Calculated properties

formula & space group & functional & calculated energy band gap [eV] & experiment \\
\hline
Cs2NaSb & Cmcm, No. 63 & r2SCAN+rVV10 & 0.83 & - \\
P2-type NaCoO2 & - & r2SCAN meta-GGA & 1.72 & - \\
RbK2Ag3P2 & R-3m, No. 166 & HSE06 hybrid DFT & 1.70 & - \\
Magnéli phase V5O9 & - & HSE06 hybrid DFT & 0.77 & band gap = 0.2 eV \\
LaCo2Ga & Pmma, No. 51 & r2SCAN meta-GGA & 0.00 & - \\
Mg2PN3 & Cmc21 & DD-RSH-CAM & 6.02 & band gap = 5.0 eV (powder, diffuse reflectance) \\
Ti4MoN4 & I4/m, No. 87 & r2SCAN meta-GGA & 0.00 & - \\
SrCa2(PO4)2 & R-3m & HSE06 hybrid DFT & 7.45 & - \\
Ag2MgSiSe4 & I-42m, No. 121 & an optimally tuned hybrid with spin-orbit coupling & 2.35 & - \\
LiCuIn2S4 & I-4, No. 82 & HSE06 hybrid DFT & 2.00 & - \\
TlSe-type InGaSe2 & I4/mcm & r2SCAN meta-GGA & 0.00 & - \\
SrY2Si3O10 & P-1, No. 2 & r2SCAN meta-GGA & 5.75 & - \\
C12TeF10 & P21, No. 4 & HSE06 hybrid DFT & 3.67 & - \\
Al3BC & P63/mmc & HSE06 hybrid DFT & 0.99 & - \\
CuAlTeS & I212121, No. 24 & HSE06 hybrid DFT & 1.77 & - \\
anti-PbCl2-type Cs2Se & - & HSE06 hybrid DFT & 2.76 & - \\